{"compound": "Be2Sn2As3P", "space_group": "C2", "method": "hybrid DFT (HSE06)", "theoretical least direct gap [eV]": 1.54, "theoretical band gap with spin-orbit coupling [eV]": 1.26}
{"compound": "Sr2Hf3O8", "space_group": "C2/m", "method": "hybrid DFT (HSE06)", "theoretical least direct gap [eV]": 6.15, "theoretical band gap with spin-orbit coupling [eV]": 5.95, "density [g/cm³]": 7.05, "energy above competing phases [meV/atom]": 46}
{"compound": "Bi2OSe2", "space_group": "P4/nmm", "method": "hybrid DFT (HSE06)", "theoretical least direct gap [eV]": 1.16, "theoretical band gap with spin-orbit coupling [eV]": 0.51}
{"compound": "Ag3PS4", "space_group": "Pmn21", "method": "hybrid DFT (HSE06)", "theoretical least direct gap [eV]": 2.24, "theoretical band gap with spin-orbit coupling [eV]": 2.24, "expt.": "band gap 2.43 eV (powder, diffuse reflectance)"}
{"compound": "Y7Cu3Te12", "space_group": "P1", "method": "hybrid DFT (HSE06)", "theoretical least direct gap [eV]": 1.77, "theoretical band gap with spin-orbit coupling [eV]": 0.71}
{"compound": "K3AuI6", "space_group": "P21/c", "method": "hybrid DFT (HSE06)", "theoretical least direct gap [eV]": 1.61, "theoretical band gap with spin-orbit coupling [eV]": 1.31}
{"compound": "MgCd3Te4", "space_group": "Amm2", "method": "HSEsol", "theoretical least direct gap [eV]": 1.83, "theoretical band gap with spin-orbit coupling [eV]": 1.54, "density [g/cm³]": 5.34, "energy above competing phases [meV/atom]": 2}
{"compound": "CsNdO2", "space_group": "P63/mmc", "method": "hybrid DFT (HSE06)", "remark": "4f levels left out", "theoretical least direct gap [eV]": 4.32, "theoretical band gap with spin-orbit coupling [eV]": 4.20}
{"compound": "Bi2OS2", "space_group": "P4/nmm", "method": "hybrid DFT (HSE06)", "theoretical least direct gap [eV]": 1.31, "theoretical band gap with spin-orbit coupling [eV]": 0.69, "expt.": "optical gap 0.99 eV (from a Tauc plot that assumes a direct transition, at an unstated temperature, by diffuse reflectance, on a powder), band gap 0.99 eV (tetragonal layered, CeOBiS2 type, powder, diffuse reflectance)"}
{"compound": "ZnIn2SnP4", "space_group": "I-4", "method": "hybrid DFT (HSE06)", "theoretical least direct gap [eV]": 1.46, "theoretical band gap with spin-orbit coupling [eV]": 1.43}
{"compound": "Rb2GeSe3", "space_group": "C2/m", "method": "hybrid DFT (HSE06)", "theoretical least direct gap [eV]": 2.57, "theoretical band gap with spin-orbit coupling [eV]": 2.47}
{"compound": "monoclinic CaGa2O4", "method": "hybrid DFT (HSE06)", "theoretical least direct gap [eV]": 4.87, "density [g/cm³]": 4.32, "energy above competing phases [meV/atom]": 3}